[HSE06 hybrid DFT] AlGdO₃ (Imma): calculated smallest direct band-gap energy E_g,dir = 5.89 eV [measured: AlGdO3 (Pnma): optical gap 7.08 eV (host exciton energy)]
[r2SCAN+rVV10] Nb₂AgPS₁₀ (C2/c): hole effective mass at 6° from the c axis = 7.3 m₀, hole effective mass along b = 15 m₀, valence-band hole effective mass at an angle of 6° to the reciprocal axis a* = 20 m₀
[r2SCAN meta-GGA] SnInSr (P6̄m2): total DOS at the Fermi energy calculated with SOC = 0.39 per eV per atom
[r2SCAN meta-GGA] Au₂MgCa (R3̄m): rigidity modulus = 23.4 GPa, Young's modulus = 60.4 GPa, lateral contraction ratio ν = 0.29, calculated density = 8.62 g/cm3, bulk modulus of elasticity = 40.7 GPa, universal anisotropy factor A_U = 1.0
[r2SCAN meta-GGA] ordered Ba₁.₅Ca₀.₅Ag (C2/m): Drude plasma frequency = 1.70 eV, √⟨v_F²⟩ = 2.42 ×10⁵ m/s, product of electrical resistivity ρ and carrier mean free path λ = 44.8 ×10⁻¹⁶ Ω m², min. plasma freq. = 1.56 eV, maximum plasma frequency = 1.82 eV, figure of merit ρλ along the optimal transport axis = 40.8 ×10⁻¹⁶ Ω m²
[HSE06 hybrid DFT] Mg2AuAlSe4 (I-42m): calculated smallest direct band-gap energy E_g,dir = 2.30 eV, calculated band gap with SOC = 2.19 eV, calculated lowest direct bandgap including spin-orbit interaction = 2.22 eV
[r2SCAN+rVV10] CdPbCs₂Br₆ (Fm3̄m): formation energy per atom = -1.47 eV per atom
[r2SCAN+U] V₄OF₁₁ (P1̄): magnetic moment = 0.44 μ_B/atom